DFT results

With r2SCAN, we obtain for TiSiO4 (C2) a calculated band gap of 4.2 eV.
With PBE+D3, we obtain for Cu3SbP2Cl2 (Fmm2) a calculated band gap of 0.0 eV.
With HSE06, we obtain for ordered PbHf0.5Zr0.5O3 (I4mm) a calculated band gap of 3.2 eV.
Calculations on ordered Ge0.9Si0.1 (I-4m2) with LDA yield a calculated band gap of 0.3 eV.
Calculations on Sn3SeTe2 (P-3m1) with HSE06@PBE (remark: doubtful: the step to a band edge, which was taken from another method's bands, may not hold here) yield a calculated band gap of 0.0 eV.
Calculations on Ba2YNbO6 (Fm-3m) (+1.5% biaxial strain in the (001) plane, other dimensions held) with HSE06@PBE yield a calculated band gap of 4.8 eV. Measurements on unstrained Ba2YNbO6 (Fm-3m) find a band gap of 3.8 eV (powder, diffuse reflectance).
Calculations on GeSi2O6 (C222) with PBE yield a calculated band gap of 4.7 eV.
With HSE06, we obtain for TiSi2C3 (P3m1) (-0.75% biaxial strain in the (0001) plane) a calculated band gap of 1.8 eV.
Calculations on MgZn2HgSe4 (Pmm2) with HSE06@PBE yield a calculated band gap of 1.5 eV.
Calculations on NbLaBa2O6 (C2/m) with LDA yield a calculated band gap of 3.1 eV.
Calculations on AlIn2YO6 (R3) (-0.8% uniaxial deformation along [0001]) with r2SCAN yield a calculated band gap of 3.0 eV.
With PBE0, we obtain for NaCl-type NaI (+1% (111) biaxial strain) a calculated band gap of 5.4 eV. Experimentally, unstrained NaI (Fm-3m) has a band gap of 5.8 eV.